Calculated properties

Ru8Al (I4/mmm)
functional: r²SCAN-L
remark: doubtful: it includes the strain energy of another functional's geometry
formation energy: 0.3 eV per atom

KInF3 (R3, No. 146)
functional: DFT-PBEsol
single-crystal elastic constant C33: 23.44 GPa
single-crystal elastic constant C44: 11.14 GPa
Hill-averaged Poisson ratio: 0.352
polycrystalline longitudinal sound velocity: 3.296 km s⁻¹
isotropic aggregate VS: 1.577 km s⁻¹
elastic Debye temperature θD: 198.4 K

ScSiTe3 (P-31m, No. 162)
functional: DFT (LDA)
lowest Γ-point phonon frequency excluding acoustic modes (imaginary reported as negative): 58.99 1/cm

TaWNb2S8 (P3m1, No. 156)
functional: DFT-PBEsol
remark: doubtful: it includes the strain energy of another functional's geometry
formation energy: -1.1 eV per atom

LaAu2Cu2 (I4/mmm, No. 139)
functional: MACE-MPA-0 (machine-learned potential)
atomic volume: 20 A^3/atom

orthorhombic BaSi2, biaxially strained by +1.2% in the (100) plane
functional: DFT (r2SCAN)
atomic volume: 30 A^3/atom
observed: unstrained BaSi2 (Pnma): volume = 29.03 Å³/atom (diffraction)

MgCdSe2 (R3m, No. 160)
functional: DFT-PBEsol
D_calc: 4.498 g/cm3
⟨dNN⟩: 2.593 Å
cell length a: 4.257 Å
length of lattice vector c: 41.58 Å
mean bond length between the Mg site and its 4 nearest neighbours: 2.581 Å

BaHg2Bi4 (Cmmm, No. 65)
functional: rMS-RPBEl
remark: doubtful: it includes the strain energy of another functional's geometry
formation energy: -0.3 eV per atom

Pb4ZnS2Se3 (R-3m)
functional: PET-OMat-S (machine-learned potential)
atomic volume: 27 A^3/atom

CuBS2 (I-42d, No. 122), [110], [001] shear strain component = +2.25%
functional: PET-MAD-S 1.6 (machine-learned potential)
strain energy: 1.770 meV per atom
τ: 1.768 GPa

CO2 (P42/mnm), at 3 GPa
functional: DD-RSH-CAM
computed smallest direct gap: 12.70 eV

AsCu3 (Pm-3m)
functional: WC
remark: doubtful
mean Fermi speed: 9.271 10⁵ m/s

TiWAl6 (C2/m, No. 12), uniaxial strain ∥ [100]: -1%
functional: DFT (r2SCAN)
cell length a: 9.114 Å
b: 3.786 Å
length of lattice vector c: 7.622 Å
D_calc: 5.443 g/cm3
⟨dNN⟩: 2.683 Å
shortest bond length from Ti to its first coordination sphere: 2.683 Å

Sc4Sn3Ge (Pmm2), -3% uniaxial strain along [001]
functional: DFT-PBEsol
atomic volume: 21 A^3/atom

Ta2NbW5 (Amm2, No. 38)
functional: DFT-PBEsol
formation energy: -0.1 eV per atom

BaB2O4 (R3c, No. 161), uniaxial strain ∥ [0001]: +1%
functional: DFT (r2SCAN)
remark: without LO-TO splitting
highest-frequency Γ mode without LO–TO splitting: 1548 1/cm

PbSi5CGe5 (P3m1, No. 156)
functional: MS0
average DOS within approximately ±0.4 eV of the Fermi level: 0.134 states/eV per atom

CrIn12 (Im-3, No. 204)
functional: PBEsol+SOC
remark: not the ground state
average DOS within approximately ±0.4 eV of the Fermi level: 0.489 states/eV per atom
maximum atom-resolved spin moment: 3.382 μB
largest absolute orbital contribution to an atom's magnetic moment: 0.029 μB

C7H8O2Te (P-1), -0.75% uniaxial strain along [010]
functional: HSEsol
computed smallest direct gap: 2.949 eV

Zn4SSe3 (Amm2, No. 38), -1.5% strain along [010], no Poisson relaxation
functional: hybrid DFT (HSE06)
computed band-gap energy: 2.6 eV

Al8Sb7As (Fmm2)
functional: DFT-PBEsol
bulk elastic modulus: 56 GPa

Ti2FePtNi4Pd4 (P1, No. 1), at the lattice parameters of Mn2FePtNi4Pd4
functional: DFT-PBEsol
average DOS within approximately ±0.4 eV of the Fermi level: 0.628 states/eV per atom
spin polarization P close to the Fermi level: -30.87 %
maximum atom-resolved spin moment: 3.231 μB

RbPbBi (P6_3mc, No. 186)
functional: DFT-PBEsol
remark: doubtful
static dielectric constant: 21

moncheite (PtTe2)
functional: HSE06+D3(BJ)
computed band-gap energy: 0.0 eV
observed: PtTe2 (layered 1T, P-3m1): band gap = 0.5 eV (monolayer, scanning tunneling spectroscopy)

ZrTaNb (P3m1, No. 156), biaxially strained by -3.6% in the (0001) plane
functional: DFT-PBEsol
remark: doubtful: two programs disagree under PBEsol
real refractive index (589 nm): 2.467

CoAgNi4Al8 (P2/m, No. 10)
functional: DFT (r2SCAN)
atomic volume: 13 A^3/atom

NaCl-type SnTe, uniaxial strain ∥ [001]: -1.6%
functional: PET-MAD-S 1.6 (machine-learned potential)
atomic volume: 32 A^3/atom
observed: unstrained SnTe (Fm-3m): volume = 31.11 Å³/atom (diffraction)

W2S3Se (R3m), -1.2% biaxial strain in the (0001) plane
functional: HSE06+D3(BJ)
computed smallest direct gap: 2.351 eV

SrCaRu2O6 (C2/m, No. 12)
functional: DFT-PBEsol
bulk elastic modulus: 173 GPa

MoCd6 (Fm-3m)
functional: PET-OMat-S (machine-learned potential)
lowest Γ-point phonon frequency excluding acoustic modes (imaginary reported as negative): 39.80 1/cm

ZrTiN2 (C2/m)
functional: hybrid DFT (HSE06)
remark: doubtful: it includes the strain energy of another functional's geometry
total energy with respect to the C2-ordered phase: -12.07 meV per atom

Ca2PdAu3In2 (P3m1, No. 156), at 4 gigapascals
functional: DFT (LDA)
atomic volume: 20 A^3/atom